Simulation summary

When Ag1 Al1 Se3 Zn1 (space group Cm) (Cm chemical order, 71% hetero-pairs) is calculated with DSH, the calculated VBM–CBM gap is 2.08 eV. We ran SevenNet-l3i5 (machine-learned potential) on CeSi (space group Pnma) (+0.8% uniaxial strain along [010]) and found that its average volume per atom is 23.2 A^3/atom. Measurements on unstrained CeSi (Pnma) find a volume of 24.42 Å³/atom (diffraction). We ran GAM on As2 Ga2 In1 Sb1 (space group P3m1) and found that its lowest optical-branch frequency at the BZ center (negative for an imaginary mode) is 28.20 cm⁻¹. We ran SCAN+rVV10 on Ga1 In3 N3 Sb1 (space group P3m1) and found that its electronic density of states near the Fermi level (within about 0.2 eV) is 0.189 states/eV per atom. When Be3 Mg1 S3 Se1 (space group Pmm2) (fixed CdBe₃S₃Se cell) is calculated with r²SCAN, the Voigt–Reuss–Hill shear modulus is 44.36 GPa, the E_VRH is 110.7 GPa, the Poisson's ratio from the Hill-averaged bulk and shear moduli is 0.248, the longitudinal wave velocity of the polycrystalline aggregate is 7.022 km s⁻¹ and the polycrystalline transverse sound velocity is 4.067 km s⁻¹. When β-O (space group R3̄m) is calculated with PBEsol+D3, the maximum spin magnetic moment on a single atom is 0.625 μ_B. When Al4 Ni1 Ti1 (space group F222) is calculated with MACE-MPA-0 (machine-learned potential), the E_form is -0.28 eV per atom. We ran HSE06 on 2H-SrNiO₃ (remark: doubtful: two programs disagree under PBEsol) and found that its R at 589 nm is 18.51 %, its optical constant k at λ = 589 nm is 0.000 and its 193 nm refractive index is 1.279. When NbW5Mo (space group Fmm2) (+2% biaxial strain in the (010) plane, other dimensions held) is calculated with HSE03, the calculated VBM–CBM gap is 0.00 eV. When C8H4As2 (space group P21/c) (at 4 GPa) is calculated with optB88-vdW, the calculated direct gap Eg,dir is 0.548 eV. When a sheet of TiSn3Se8 (+0.75% uniaxial strain in its plane, at right angles to a shortest lattice vector) is calculated with HSE06, the conduction band minimum below the vacuum level is 5.71 eV. When MgCdMo2O8 (space group P2) is calculated with PBEsol, the E_form is -2.08 eV per atom. We ran r²SCAN on FeBiO4 (space group I41/a) (at 6 GPa) and found that its magnetization M is 0.51 μ_B/atom. When Cr1 N4 Ti1 V2 (space group P2/m) is calculated with PBEsol, the electronic density of states near the Fermi level (within about 0.4 eV) is 0.684 states/eV per atom, the spin polarization near EF is 20.71 % and the maximum spin magnetic moment on a single atom is 1.994 μ_B. When O2 S1 (space group P1) is calculated with r²SCANh, the calculated direct gap Eg,dir is 4.174 eV. When ordered Mg₀.₁Cd₀.₃Zn₀.₆S (space group Pm) is calculated with PET-MAD-S 1.6+D3(BJ) (machine-learned potential), the Voigt–Reuss–Hill shear modulus is 23.90 GPa, the E_VRH is 64.31 GPa, the Poisson's ratio from the Hill-averaged bulk and shear moduli is 0.345, the longitudinal wave velocity of the polycrystalline aggregate is 4.904 km s⁻¹, the polycrystalline transverse sound velocity is 2.383 km s⁻¹ and the elastic Debye temperature θD is 288.1 K.